At the GW (G0W0@PBE) level, InBN$_2$ (space group P$\bar{4}$m2, tetragonal) (uniaxial strain ε = +1% along [110]) shows a computed smallest direct gap of 1.403 eV.

According to PBE+D3(BJ), CaSe$_2$ (space group I4/mmm, tetragonal) has a computed smallest direct gap of 0.400 eV.

At the PBE level, CuAgBrI (space group R3m, rhombohedral) (same cell size and shape as NaAgBrI) shows a computed smallest direct gap of 0.970 eV.

At the HSE06 level, Al$_2$GeO$_5$ (space group Pnma, orthorhombic) shows a computed smallest direct gap of 5.766 eV.

At the mBJ level, TiGeN$_2$O (space group Cm, monoclinic) ([001], [010] shear strain component = +1.5%) shows a computed smallest direct gap of 3.059 eV.

At the HSE03 level, zinc-blende GaP (space group F-43m) shows a computed smallest direct gap of 2.692 eV. As measured, it has a smallest direct gap of 2.76 eV (300 K).

According to r2SCAN, Ba2TiSnO6 (space group P4mm) has a computed smallest direct gap of 3.546 eV.

At the HSE06+D3(BJ) level, 2H-CuGaO2 (space group P63/mmc) (-1.5% biaxial strain in the (0001) plane) shows a computed smallest direct gap of 3.605 eV. Measurements on CuGaO2 (Pna21) find an optical gap of 1.47 eV (at an unstated temperature, by diffuse reflectance, on a powder).

According to LDA, ordered In$_{0.25}$Ga$_{0.75}$Te (space group P3m1, trigonal) has a computed smallest direct gap of 0.270 eV.

According to PBE, SnSi7C8 (space group P3m1) (+1.5% shear strain between [0001] and [1-100]) has a computed smallest direct gap of 2.430 eV.

At the GW (G0W0@PBE) level, InGaAlP$_3$ (space group Imm2, orthorhombic) shows a computed smallest direct gap of 2.277 eV.

According to HSE06@PBE, BiAlO$_3$ (space group P6$_3$/mmc, hexagonal) has a computed smallest direct gap of 2.822 eV.

At the LDA level, SrPbZr$_2$O$_6$ (space group Pmm2, orthorhombic) (-1.6% (010) biaxial strain) shows a computed smallest direct gap of 3.271 eV.

According to PBE+D3(BJ), ordered W$_{0.25}$Mo$_{0.75}$S$_2$ (space group Imm2, orthorhombic) (uniaxial strain ε = -1.5% along [100]) has a computed smallest direct gap of 1.456 eV.

At the HSE06@PBE level, ReO3-type WO$_3$ shows a computed smallest direct gap of 3.225 eV. In the lab, WO3 (P21/c) shows a smallest direct gap of 3.5 eV (direct optical gap, photoelectrochemical).

At the PBE level, cubic perovskite CsPbI$_3$ shows a computed smallest direct gap of 1.275 eV.

According to PBE0@PBE, Na$_3$YBr$_6$ (space group Fm$\bar{3}$m, cubic) (6 GPa) has a computed smallest direct gap of 4.942 eV.

At the PBE+D3 level, HAsO$_3$ (space group R$\bar{3}$, rhombohedral) shows a computed smallest direct gap of 2.289 eV.

At the HSE06@PBE level, SiSe$_2$ (space group Ibam, orthorhombic) (-1.5% (100) biaxial strain) shows a computed smallest direct gap of 2.598 eV.

At the PBE+D3(BJ) level, Bi2Sb2SeTe5 (space group Cm) (+4.5% uniaxial strain along [010], other dimensions held) (remark: doubtful: the gap is so narrow that the bands may be crossed or inverted) shows a computed smallest direct gap of 0.102 eV.

At the PBEsol level, a sheet of Bi5SbSeTe8 (+1.5% uniaxial strain along a shortest lattice vector) shows a computed smallest direct gap of 0.997 eV.

At the r2SCAN level, MoSeTe (space group R3m, rhombohedral) (-1.2% (0001) biaxial strain) shows a computed smallest direct gap of 1.555 eV.

At the PBE0@PBE level, PbZnSSe (space group Pmm2) shows a computed smallest direct gap of 2.725 eV.

According to HSE06, ordered Sn$_{0.1}$Si$_{0.9}$ (space group R3m, rhombohedral) has a computed smallest direct gap of 1.052 eV.